Simulation summary

Compound; Space group; Case; experimental value; Theory; Calculated direct band gap [eV]
HgCdC4N4S4; I-4, No. 82; -; band gap 3.27 eV; DD-r2SCANH; 4.972
CsNa2YCl6; R3; -; -; HISS; 7.307
Bi2OSe2; Cmc21, No. 36; -; -; HSE06; 1.746
AlGa3TiO8; Cm; at 15 GPa; -; AM05; 2.828
Li2HgS2; I4/mmm, No. 139; -; -; HSE06; 1.837
MgHgSn2As3P; P1, No. 1; -; -; PBEsol0+SOC; 1.280
MgHg4STe4; I-4m2, No. 119; -; -; HISS+SOC; 0.603
Hg3AsClI2; Pm, No. 6; -; -; r2SCAN; 0.641
BaSrHf2O6; R3, No. 146; [0001], [11-20] shear strain component = +1.5%; -; PBEsol; 4.537
ZrAuGa; F-43m, No. 216; -; -; PBEsol; 0.624
Y5InN6; P2/m; -; -; evGW0@r2SCAN; 1.232
CdAl2Te4; P-42m, No. 111; in the unit cell of ZnAl2Te4; -; evGW0@PBEsol; 2.345